Simulation summary

Compound	Symmetry	Functional	Volume [Å³ per atom]	expt.
Be2SnGeP4	I-4	DFT (r2SCAN)	18.7	-
Li₃MoO₄	I4̄2m	DFT (r2SCAN)	9.0	-
HoPtGe	Pnma	DFT (r2SCAN)	19.0	-
Ca₅Sn₃O	I4/mcm	hybrid DFT (HSE06)	28.4	-
LaTi₄S₈	R3̄m	DFT (r2SCAN)	21.7	-
Fe₃Co₅	Cmmm	DFT (r2SCAN)	11.3	-
Ta₆Mo₅Pt	Immm	DFT (r2SCAN)	16.6	-
Cu2MgSiSe4	Pmn21	r2SCAN+rVV10	21.7	volume = 21.98 Å³/atom (293 K, diffraction)
tetracalcium trialuminate	I4̄3m	r2SCAN+U	14.8	volume = 15.12 Å³/atom (diffraction)
Sc₆Sb₅Se	C2/m	DFT (r2SCAN)	24.6	-
Y₃Ru₂Ga₉	Immm	DFT (r2SCAN)	17.6	-
Sc3GaS6	R3	DFT (r2SCAN)	20.5	-